{"formula": "CaZnO2", "sg": "Pmmn", "xc": "MACE-MPA-0 (machine-learned potential)", "average volume per atom [Å³ per atom]": 12.1}
{"formula": "Ti₂Pt₃S₅Se₅", "sg": "P1, triclinic", "xc": "rVV10", "remark": "doubtful: the average over energy may be far from the value at the Fermi level itself, and can even change the other way", "average DOS within approximately ±0.4 eV of the Fermi level [states/eV per atom]": 0.304}
{"formula": "Ca₂Co₃O₈", "sg": "C2/m, monoclinic", "xc": "PBEsol+DMFT", "largest screened d-shell local moment in the paramagnetic phase [μB]": 0.988, "max. instantaneous d moment [μB]": 1.565}
{"formula": "pyrite-type PbO₂", "case": "substitutional selenium on the oxygen site, 1-in-16 replacement", "xc": "HSE06", "remark": "doubtful: it includes the strain energy of another functional's geometry", "substitutional energy [eV]": 3.33}
{"formula": "Mg₂Zn₄Se₃Te₃", "sg": "Cm, monoclinic", "case": "substitutional antimony on the tellurium site (next to 4 Zn), 1-in-9 replacement", "xc": "HSE06", "remark": "doubtful", "substitutional energy [eV]": 2.06}
{"formula": "SrTe", "sg": "P6₃/mmc, hexagonal", "xc": "sX-LDA", "calculated Eg^dir [eV]": 2.456, "observed": "SrTe (Fm-3m): smallest direct gap 3.6 eV (optical spectroscopy)"}
{"formula": "Ti₄Co₇Ge₆", "sg": "Im-3m, cubic", "case": "substitutional vanadium on the germanium site, 1-in-12 replacement", "xc": "optPBE-vdW", "average DOS within approximately ±0.4 eV of the Fermi level [states/eV per atom]": 0.731}
{"formula": "Ge₆C", "sg": "R3m, rhombohedral", "case": "neutral carbon-site vacancy (site 1 of 2), 42-atom host supercell", "xc": "r2SCAN", "average DOS within approximately ±0.4 eV of the Fermi level [states/eV per atom]": 0.139}
{"formula": "Hf₅NbIn₂", "sg": "I4/mmm, tetragonal", "xc": "SG4", "average DOS within approximately ±0.2 eV of the Fermi level [states/eV per atom]": 0.872}
{"formula": "Hf₆ReW₂Pt₃", "sg": "Cmmm, orthorhombic", "xc": "LDA", "remark": "doubtful: it includes the strain energy of another functional's geometry", "enthalpy of mixing ΔH_mix from the P4/mmm end members Hf₂RePt and Hf₂WPt [meV atom⁻¹]": -0.475}
{"formula": "ZrAu₃", "sg": "Pmmn, orthorhombic", "case": "(100) surface plane, 9.6 Å thick", "xc": "mBEEF", "average DOS within approximately ±0.2 eV of the Fermi level [states/eV per atom]": 0.628}
{"formula": "ordered PbS₀.₂₅Se₀.₇₅", "sg": "P2₁/m, monoclinic", "case": "(001) surface plane, 12.1 Å thick", "xc": "HISS", "CBM depth below vacuum [eV]": 3.17}